DFT results

Compound & Space group & System & Functional & Volume [Å³ per atom] & observed \\
\hline
HfZrO4 & P-4m2 & - & PBEsol & 10.9 & - \\
α-ThSi2-type SrSi$_{2}$ & - & - & PBEsol & 22.2 & volume = 22.63 Å³/atom (diffraction) \\
ordered GaP$_{0.75}$As$_{0.25}$ & Amm2 & - & PBE & 21.5 & - \\
Al2 Ga1 In1 N4 & P3m1 & 1/1 superlattice & LDA & 11.6 & - \\
MoSeS & Pm & 1 + 1 superlattice & MACE-MPA-0+D3(BJ) (machine-learned potential) & 18.8 & - \\
α-WO$_{3}$ & P4/nmm & - & PET-OMAD-S (machine-learned potential) & 13.9 & volume = 13.83 Å³/atom (diffraction) \\
CuAu-ordered GaAs$_{0.5}$P$_{0.5}$ & - & 1/1 superlattice & PET-OMat-S+D3(BJ) (machine-learned potential) & 21.5 & - \\
HfVAl$_{2}$Sb$_{2}$ & F222 & - & LDA & 18.1 & - \\
zinc-blende AlP & F$\bar{4}$3m & - & GFN1-xTB (tight binding) & 21.5 & - \\
Sr6SnGeO2 & P4/mmm & 1 + 1 superlattice & PBEsol & 25.7 & - \\
ordered AlAs$_{0.5}$Sb$_{0.5}$ & R3m & - & LDA & 25.6 & - \\
PbSnSSe & R3m & - & PET-MAD-S 1.6 (machine-learned potential) & 27.1 & - \\
Ga$_{2}$ScAlAs$_{4}$ & Pm & 1/1 superlattice & PBE & 25.2 & - \\
ZrBr$_{2}$Cl$_{2}$ & P$\bar{1}$ & 1/1 superlattice & PET-OMAD-S+D3(BJ) (machine-learned potential) & 27.9 & - \\
AlIn$_{2}$GaN$_{4}$ & Cm & 1/1 superlattice & PET-OMat-S (machine-learned potential) & 13.5 & - \\
Ag2Ga2SeSTe2 & P3m1 & 1 + 1 superlattice & PET-OMat-S (machine-learned potential) & 22.7 & - \\
MgCdS2 & I-42d & - & PBEsol & 23.6 & - \\
ordered Mo$_{0.5}$W$_{0.5}$N & P$\bar{3}$m1 & 3/3 superlattice & PBE & 10.1 & - \\
SiC & P$\bar{6}$m2 & - & GFN1-xTB (tight binding) & 16.0 & SiC (R3m): volume = 10.36 Å³/atom (diffraction) \\
Pb$_{4}$GeCSn$_{2}$ & P3m1 & 1/1 superlattice & PBE & 33.1 & - \\
SrPd$_{2}$AsP & I4mm & - & PBE & 19.2 & - \\
TaNbCN & Pmm2 & 1/1 superlattice & PBE & 11.2 & - \\
Ru2Co2Zn2SiGe & P-4m2 & 1 + 1 superlattice & PBEsol & 12.0 & - \\
Mg2Pt2TlHgSi2 & P3m1 & 1 + 1 superlattice & PBE & 20.8 & - \\